DFT results

Task: estimate the rev-vdW-DF2 result for Li2IrZn (F-43m, cubic).
Answer: volume 13.4 Å³ per atom

Task: estimate the PBEsol result for In3As2Sb (P3m1, trigonal).
Answer: volume 30.3 Å³ per atom

Q: What does PET-MAD-S 1.6 (machine-learned potential) give for a sheet of SnGePCl (+0.75% biaxial strain in its plane)?
A: The energy relative to the unstrained cell is 0.538 meV/atom and the mean in-plane stress, positive in tension is 0.471 N/m.

Task: estimate the rev-vdW-DF2 result for W3Ti4MoSi8 (Pm, monoclinic) (ε_biax = +1.6% in the (010) plane).
Answer: density of states within about 0.4 eV of the Fermi level 0.665 states/eV per atom

Q: What does PET-OMat-S (machine-learned potential) give for a nanosheet of Ge2SSe (under an in-plane biaxial strain of +2%) (remark: doubtful: it relaxed to a cell whose proportions differ from the given one's by over 8%)?
A: The energy relative to the unstrained cell is 4.452 meV/atom and the mean in-plane stress, positive in tension is 0.790 N/m.

Task: estimate the AM05 result for CdZnS2 (R3m) (-2% biaxial strain in the (0001) plane).
Answer: energy relative to the unstrained cell 6.711 meV/atom and mean in-plane stress, positive in tension -2.399 GPa

Q: What does PBE+D3(BJ) give for BiAgSeTe (R3m, rhombohedral)?
A: The volume is 26.2 Å³ per atom.

Task: estimate the r2SCAN result for TaNb3C2N2 (Pmm2, orthorhombic) (ε_biax = +1.5% in the (001) plane).
Answer: lattice constant a 2.906 Å, lattice constant b 6.108 Å, lattice constant c 5.146 Å, density 9.304 g/cm³, mean distance to the nearest neighbour 2.252 Å and shortest distance from Nb to its first shell of neighbours 2.241 Å

Q: What does PBEsol give for LiZnPS4 (I-4, tetragonal) ((001) in-plane biaxial strain of -4.5%, no out-of-plane cell relaxation)?
A: The static permittivity is 7.7.

Q: What does LDA give for TiS2 (Pca21, orthorhombic) (at the lattice parameters of HfS2)?
A: The mean electron mass is 1.73 electron masses.
In the lab, TiS2 (C6 (CdI2 type), P-3m1) shows an electron mass of 1.5 m_e (9e+20 carriers per cm³, 298 K, n-type, slightly Ti-rich).

Q: What does PBE+D3(BJ) give for NbReS2Se2 (P3m1, trigonal)?
A: The net moment is 0.05 μB per atom.

Q: What does rev-vdW-DF2 give for TaSi3C2Ge2 (P3m1, trigonal)?
A: The density is 6.186 g/cm³, the mean distance to the nearest neighbour is 2.149 Å, the lattice constant a is 3.057 Å, the lattice constant c is 28.81 Å and the mean distance from the Ta site to its first shell of neighbours is 2.847 Å.

Task: estimate the GFN1-xTB (tight binding) result for WMo3S3Se5 (P3m1, trigonal) (ε_biax = +0.8% in the (0001) plane).
Answer: volume 19.1 Å³ per atom

Task: estimate the PBEsol result for HfGeO4 (P-4m2) (remark: without LO-TO splitting).
Answer: top optical phonon 734 cm⁻¹

Q: What does rVV10 give for SnPbO2 (Cm, monoclinic)?
A: The energy of formation is -1.27 eV per atom.

Task: estimate the MACE-MPA-0 (machine-learned potential) result for ScInO3 (R3c, rhombohedral) (ε_biax = -0.5% in the (10-10) plane).
Answer: lowest optical phonon at the zone centre (negative if imaginary) 136.8 cm⁻¹

Task: estimate the AM05 result for MnAs (P63/mmc, hexagonal) (at the lattice parameters of MnSb).
Answer: density of states within about 0.2 eV of the Fermi level 0.550 states/eV per atom, mean Fermi velocity 4.629 10⁵ m/s, spin polarisation near the Fermi level 12.01 % and largest spin moment on one atom 3.434 μB
When unstrained MnAs (P63/mmc) is measured, the ordered moment is 3.3 μB (for Mn, 4 K, neutron diffraction).

Q: What does PET-OMat-S (machine-learned potential) give for PdInSn2 (P-3m1)?
A: The bulk modulus is 53 GPa.

Task: estimate the PET-MAD-S 1.6+D3(BJ) (machine-learned potential) result for La4HfTi3O14 (R-3m, rhombohedral) (ε_biax = -3.6% in the (0001) plane).
Answer: energy relative to the unstrained cell 38.11 meV/atom and mean in-plane stress, positive in tension -13.72 GPa

Q: What does GLLB-SC give for HfO2 (P21/c) (on the lattice of TiO2)?
A: The hole mass (harmonic mean over directions) is 0.980 m_e.

Task: estimate the PBE result for K3Li3PAs (R3m).
Answer: mean electron mass 0.20 electron masses

Q: What does optB88-vdW give for hexagonal MoP (ε_biax = +1.2% in the (0001) plane)?
A: The density of states within about 0.2 eV of the Fermi level is 0.446 states/eV per atom, the mean Fermi velocity is 5.539 10⁵ m/s and the mean in-plane stress, positive in tension is 4.064 GPa.

Q: What does PBE+D3(BJ) give for α-Li3AlH6?
A: The mean electron mass is 0.66 electron masses.

Task: estimate the HSE06 result for NaScSe2O6 (Pnma, orthorhombic) (shear strain of +4.5% between the [010] and [100] directions).
Answer: calculated smallest direct gap 5.354 eV
In experiments on unstrained NaScSe2O6 (Pnma), the optical gap is 5.5 eV (298 K, UV-vis diffuse reflectance).